Simulation summary

trigonal NaGe₂ (P-3m1, #164), fixed SrGe₂ cell / DFT-PBE / lowest zone-centre optic mode frequency (negative when imaginary): 88.77 cm-1
tetragonal MoTa (I4₁/amd, #141) / EAM (force field) / total-energy difference E − E(ordered Cmmm): 0.279 meV atom⁻¹
rhombohedral Zr₅C₂N₃ (R-3m, #166) / SevenNet-l3i5 (machine-learned potential) / atomic volume: 12.6 A^3/atom
tetragonal ordered CsI₀.₅Br₀.₅ (P4/mmm, #123) / DFT-PBE / C33: 23.87 GPa / C44: 3.69 GPa
β′-RuNb / MACE-MPA-0 (machine-learned potential) / compression modulus: 203 GPa
orthorhombic gallium antimonide (GaSb) (Pmmn, #59) / PW91 / calculated band gap: 0.00 eV [experiment: GaSb (zinc-blende, F-43m): band gap = 0.68 eV (direct)]
orthorhombic AlRhCu (Pmmm, #47) / DFT-PBEsol / compression modulus: 139 GPa
B2 RuAl / r2SCAN+SOC / DOS within ~0.2 eV of EF: 0.748 states/eV per atom / mean Fermi speed: 5.724 10⁵ m/s
trigonal ordered In₀.₅Ga₀.₅N (P3m1, #156) / DFT (r2SCAN) / formation energy per atom: -0.28 eV per atom
tetragonal Ti₂NbHfO₈ (P422, #89), biaxial ε∥ = -0.8%, (100) plane / DFT-PBEsol (remark: doubtful: the cells may differ in a second way, such as a distortion that only some of them made, so their differences needn't come from the stated change) / DOS within ~0.4 eV of EF: 0.298 states/eV per atom / spin polarisation in the vicinity of the Fermi level: 66.65 % / strain-induced change in total energy: 0.920 meV atom⁻¹ / mean in-plane stress σ∥ (positive = tensile): -3.113 GPa
orthorhombic Sn₂Ag₅Nb (Pmm2, #25) / vdW-DF-C09 / atomic volume: 18.5 A^3/atom
tetragonal cadmium tin phosphide (CdSnP₂) (P-4m2, #115), at 2 GPa / DFT-PBEsol / lowest zone-centre optic mode frequency (negative when imaginary): 50.84 cm-1
PdPtSbAs (P3m1) / revTPSS (remark: doubtful: it includes the strain energy of another functional's geometry) / formation energy per atom: -0.30 eV per atom
orthorhombic Al₃InSc₂N₆ (Amm2, #38), fixed Sc₂InGa₃N₆ cell / DFT-PBE / average nearest-neighbour interatomic distance: 2.079 angstrom / average Al-site bond length (6 nearest neighbors): 2.197 angstrom
orthorhombic Zr₂PbBaO₆ (Amm2, #38), at 12 GPa / DFT-PBE (remark: doubtful) / directional harmonic mean hole mass ⟨1/mh*⟩⁻¹: 1.584 m_0
tetragonal BaPCl (I4mm, #107) / DFT-PBEsol / atomic volume: 30.3 A^3/atom
trigonal Al₂GaAsSb₂ (P3m1, #156) / hybrid DFT (HSE06) / calculated band gap: 0.72 eV
rock-salt magnesium telluride, biaxial ε∥ = +1.5%, (001) plane / WC / atomic volume: 26.5 A^3/atom [experiment: unstrained MgTe (P63mc): volume = 32.42 Å³/atom (diffraction)]
orthorhombic Sn₂AuPd₅ (Amm2, #38) / SevenNet-0 (machine-learned potential) (remark: without LO-TO splitting) / highest optical phonon frequency at Γ: 159 cm-1
WMoSeTe2S (P3m1), +1.5% biaxial strain in the (0001) plane, other dimensions held / DFT-PBEsol (remark: doubtful: it includes the strain energy of another functional's geometry) / strain-induced change in total energy: 7.157 meV atom⁻¹
tetragonal VTiO₄ (I-4m2, #119), biaxial ε∥ = -2%, (110) plane / SevenNet-l3i5 (machine-learned potential) / atomic volume: 11.4 A^3/atom
marcasite iron disulfide (Pnnm, #58), uniaxial strain ∥ [001]: +1.6% / PET-MAD-S 1.6+D3(BJ) (machine-learned potential) / strain-induced change in total energy: 2.933 meV atom⁻¹ / tension-positive uniaxial stress: 4.358 GPa
NbMo2ReS8 (P-6m2), -0.5% biaxial strain in the (0001) plane / PBE+D3(BJ) / atomic volume: 17.4 A^3/atom
Ni3Bi4 (C2/m), +1% biaxial strain in the (001) plane / SevenNet-l3i5 (machine-learned potential) / atomic volume: 21.3 A^3/atom